First-principles data

Ca2MgO3 (P-3m1) by PBEsol+D3(BJ) → calculated energy gap 3.93 eV
Cu2HgSiSeTe3 (Cm), +1% biaxial strain in the (100) plane by hybrid DFT (HSE06) → calculated energy gap 0.70 eV
C2H6Hg2O6S2 (C2/c), at 3 GPa by HSEsol+SOC → calculated energy gap 4.27 eV
HfPdAuAl (F-43m) by DFT (PBEsol) → calculated energy gap 0.00 eV
GaAl3P4 (Amm2) by GLLB-SC → calculated energy gap 2.73 eV
CF4 (Cmc21), at 2 GPa by mTASK → calculated energy gap 14.25 eV
HgZnSSe (R3m), -3% biaxial strain in the (0001) plane by DFT (PBEsol) → calculated energy gap 0.00 eV
rhombohedral lanthanum aluminium oxide, +1% biaxial strain in the (10-10) plane by DFT (r2SCAN) → calculated energy gap 4.25 eV [expt.: unstrained LaAlO3 (R-3c): band gap 5.6 eV (single crystal, optical measurement)]
BaCrO4 (barium chromate(VI)) (I41/a) by hybrid DFT (HSE06) → calculated energy gap 4.14 eV [expt.: BaCrO4 (Pnma): band gap 2.63 eV (powder, UV-visible diffuse reflectance)]
AuCuIn2 (P3m1) by DFT (PBEsol) → calculated energy gap 0.00 eV
B2 IrAl (Pm-3m), +0.75% uniaxial strain along [001] by DFT (LDA) → calculated energy gap 0.00 eV
Zr3TaSn2 (P-3m1) by HSE12 → calculated energy gap 0.00 eV